Simulation summary

Formula  Symmetry  Case  Functional  Remark  Result  lab value
rhombohedral Ni₃Fe₂  R3̄m, No. 166  Mn dopant on a Ni site (MnNi) (next to 12 Ni), 8.33% Mn doping  GGA-PBE  -  cell length a 2.517 Å; unit-cell edge length c 31.08 Å; average nearest-neighbor distance at the 12-coordinate dopant site 2.530 Å; ΔV_atom/V_atom 0.891 %  -
monoclinic molybdenum sulfoselenide  C2/m, No. 12  Cl dopant on a S site (ClS) (site 2 of 2), 1 in every 8 substituted  PBE+D3(BJ)  -  cell length a 25.52 Å; b-axis lattice constant 3.209 Å; unit-cell edge length c 5.550 Å; average nearest-neighbor distance at the 3-coordinate dopant site 2.491 Å; ΔV_atom/V_atom -0.088 %  -
face-centered cubic platinum  -  -  GGA-PBE  -  cell length a 3.966 Å  a = 3.924 Å (fcc)
tetragonal SnHfSi₂O₈  I4̄m2, No. 119  Sb dopant on a Si site (SbSi) (site 2 of 2), 1 in every 6 substituted  GGA-PBEsol  -  cell length a 6.614 Å; unit-cell edge length c 6.167 Å; average nearest-neighbor distance at the 4-coordinate dopant site 1.899 Å; ΔV_atom/V_atom 4.845 %  -
GeSi5  P-3m1  Bi substituting for Ge, 1 in 6  GGA-PBE  -  cell length a 3.920 Å; unit-cell edge length c 19.25 Å; average nearest-neighbor distance at the 4-coordinate dopant site 2.660 Å; ΔV_atom/V_atom 1.584 %  -
tetragonal Ba₃Si₄  P4₂/mnm, No. 136  La dopant on a Ba site (LaBa) (site 2 of 3), 1 in every 12 substituted  r²SCAN  -  cell length a 8.549 Å; unit-cell edge length c 11.65 Å; average nearest-neighbor distance at the 8-coordinate dopant site 3.260 Å; ΔV_atom/V_atom -2.858 %  -
orthorhombic ordered Hf₀.₂₅Zr₀.₇₅O₂  Amm2, No. 38  -  r²SCAN  -  cell length a 3.594 Å; b-axis lattice constant 7.183 Å; unit-cell edge length c 10.43 Å  -
orthorhombic BiSn  Cmce, No. 64  -  GGA-PBEsol  -  cell length a 11.08 Å; b-axis lattice constant 6.383 Å; unit-cell edge length c 6.483 Å; ρ_calc 9.496 g/cm³; average nearest-neighbour interatomic distance 3.185 Å; separation of the closest pair of atoms 3.081 Å  -
Pt5Pd2NiSi8  Pm  Ga substituting for Si (site 1 of 8), 6.25% Ga  GGA-PBE  -  cell length a 6.023 Å; b-axis lattice constant 3.566 Å; unit-cell edge length c 11.16 Å; average nearest-neighbor distance at the 8-coordinate dopant site 2.635 Å; ΔV_atom/V_atom 0.362 %  -
tetragonal ordered Hf₀.₅Zr₀.₅NbO₄  P4̄m2, No. 115  H dopant on an O site (HO) (site 1 of 4), 6.25% H doping  GGA-PBE  -  cell length a 3.586 Å; unit-cell edge length c 10.18 Å; average nearest-neighbor distance at the 2-coordinate dopant site 2.051 Å; ΔV_atom/V_atom -1.341 %  -
AlB2-type tantalum diboride  -  -  GGA-PBEsol  -  cell length a 3.089 Å; unit-cell edge length c 3.284 Å; ρ_calc 12.39 g/cm³; average nearest-neighbour interatomic distance 1.997 Å; separation of the closest pair of atoms 1.784 Å  a = 3.098, c = 3.227 Å, density = 12.6 g/cm³ (AlB2 type, X-ray)
trigonal ordered CdSe₀.₅Te₀.₅  P3m1, No. 156  -  GGA-PBE  -  cell length a 4.532 Å; unit-cell edge length c 7.419 Å  -
trigonal Al₃Ga₃PSb₅  P3m1, No. 156  -  LDA  -  cell length a 4.237 Å; unit-cell edge length c 20.76 Å  -
maldonite (BiAu₂)  -  Cd dopant on an Au site (CdAu), 25% Cd doping  r²SCAN  doubtful  cell length a 8.121 Å; average nearest-neighbor distance at the 6-coordinate dopant site 2.897 Å; ΔV_atom/V_atom 3.391 %  -
cubic AlV₃  Pm3̄n, No. 223  -  GGA-PBEsol  -  cell length a 4.754 Å  a = 4.83 Å (X-ray powder diffraction)
orthorhombic RuWNb₂N₃  Imm2, No. 44  -  GGA-PBEsol  -  cell length a 4.218 Å; b-axis lattice constant 4.252 Å; unit-cell edge length c 8.686 Å; ρ_calc 10.93 g/cm³; average nearest-neighbour interatomic distance 2.117 Å; separation of the closest pair of atoms 2.073 Å  -
ordered Sn₀.₅Ge₀.₅Se  -  2D slab  GGA-PBE  -  cell length a 4.105 Å; b-axis lattice constant 4.458 Å; average nearest-neighbour interatomic distance 2.619 Å; thickness between the outermost atoms 2.682 Å; average distance between Se and its 3 nearest neighbours 2.717 Å  -
LaYO3  -  (010) film, about 8 Å thick (on the ordered crystal's own axes)  GGA-PBEsol  -  cell length a 5.858 Å; b-axis lattice constant 6.618 Å; average nearest-neighbour interatomic distance 2.212 Å; thickness between the outermost atoms 6.055 Å  -
monoclinic PtTi₂ZrSi₄  Pm, No. 6  Al dopant on a Si site (AlSi) (site 1 of 4), 1 in every 16 substituted  GGA-PBEsol  -  cell length a 5.176 Å; b-axis lattice constant 3.778 Å; unit-cell edge length c 6.278 Å; average nearest-neighbor distance at the 10-coordinate dopant site 2.670 Å; ΔV_atom/V_atom 0.560 %  -
trigonal Al₂InP₂As  P3m1, No. 156  Si dopant on a P site (SiP) (next to 4 Al), 1 in every 8 substituted  GGA-PBEsol  -  cell length a 3.997 Å; unit-cell edge length c 9.968 Å; average nearest-neighbor distance at the 4-coordinate dopant site 2.418 Å; ΔV_atom/V_atom 0.712 %  -
antiperovskite Ca3SnO  Pm-3m  -  GGA-PBE  -  cell length a 4.848 Å  a = 4.83 Å (cubic antiperovskite)
hexagonal TaMoS₄  P6̄m2, No. 187  -  rev-vdW-DF2  -  cell length a 3.246 Å; unit-cell edge length c 12.24 Å  -
α-lanthanum carbide  -  S dopant on a C site (SC), 1 in every 16 substituted  r²SCAN  -  cell length a 3.960 Å; unit-cell edge length c 6.655 Å; mean nearest-neighbor distance dNN of the dopant site 1.716 Å; ΔV_atom/V_atom 1.741 %  -
1T-tantalum disulphide  P3̄m1, No. 164  Sc dopant on a Ta site (ScTa), 11.1% Sc doping  r2SCAN+D3(BJ)  -  cell length a 3.403 Å; unit-cell edge length c 5.898 Å; average nearest-neighbor distance at the 6-coordinate dopant site 2.526 Å; ΔV_atom/V_atom 2.055 %  -
rock-salt GeTe  Fm-3m  -  LDA  -  cell length a 5.845 Å; ρ_calc 6.660 g/cm³  a = 6.01 Å (β, rock-salt, high-temperature phase, stable above 630-700 K), density = 6.14 g/cm³ (halite)
monoclinic ordered Hf₀.₅Zr₀.₅TaS₄  P2/m, No. 10  -  PBE+D3(BJ)  -  cell length a 6.009 Å; b-axis lattice constant 3.447 Å; unit-cell edge length c 11.50 Å  -
B2 CuPd  Pm3̄m, No. 221  -  GGA-PBEsol  -  cell length a 2.962 Å  a = 2.99 Å (CsCl type)
orthorhombic ordered PbS₀.₈Se₀.₂  Immm, No. 71  -  GGA-PBE  -  cell length a 4.276 Å; b-axis lattice constant 6.056 Å; unit-cell edge length c 21.39 Å; ρ_calc 7.455 g/cm³; average nearest-neighbour interatomic distance 3.002 Å; separation of the closest pair of atoms 2.989 Å  -
trigonal VHf₂N₃  P3̄m1, No. 164  Zr dopant on a Hf site (Zr(Hf)) (site 1 of 2), 8.33% Zr doping  r²SCAN  -  cell length a 3.146 Å; unit-cell edge length c 14.94 Å; average nearest-neighbor distance at the 6-coordinate dopant site 2.256 Å; ΔV_atom/V_atom 0.142 %  -
HfZr4C2N3  Cm  O substituting for C (next to 2 Hf and 4 Zr), 1 in 6  GGA-PBE  -  cell length a 10.85 Å; b-axis lattice constant 3.275 Å; unit-cell edge length c 8.020 Å; average nearest-neighbor distance at the 6-coordinate dopant site 2.386 Å; ΔV_atom/V_atom -0.302 %  -
ordered GaSe₀.₅S₀.₅  -  2D slab  GGA-PBE  -  cell length a 3.749 Å; b-axis lattice constant 9.910 Å; thickness between the outermost atoms 3.402 Å  -
chalcopyrite AGS  -  -  r²SCAN  -  cell length a 5.749 Å; unit-cell edge length c 10.40 Å; ρ_calc 4.670 g/cm³; average nearest-neighbour interatomic distance 2.353 Å; separation of the closest pair of atoms 2.287 Å  a = 5.757 Å, density = 4.58 g/cm³